First-principles data

formula & space group & system & functional & result & measured \\
\hline
rhombohedral ordered AgCl$_{0.5}$Br$_{0.5}$ & R$\bar{3}$m & (0001) biaxial strain, ε = -1.5% & DFT-PBE & theoretical E$_{g}$^dir 0.762 eV & - \\
Sc6CoTe2 & P-62m & -1.5% uniaxial strain along [0001] & DFT-PBE & mean density of states in a window of roughly ±0.2 eV centred on E$_{F}$ 1.233 states/eV per atom & - \\
monoclinic Ga$_{5}$In$_{2}$As$_{2}$Sb$_{5}$ & Cm & - & PET-OMAD-S (machine-learned potential) & E$_{form}$ -0.1 eV/atom & - \\
SrSi & Cmcm & - & PET-MAD-S 1.6 (machine-learned potential) & E$_{form}$ -0.6 eV/atom & formation enthalpy -103.4 kJ/mol, or -0.5358 eV/atom (powder, 298 K, Knudsen effusion mass spectrometry and weight loss) \\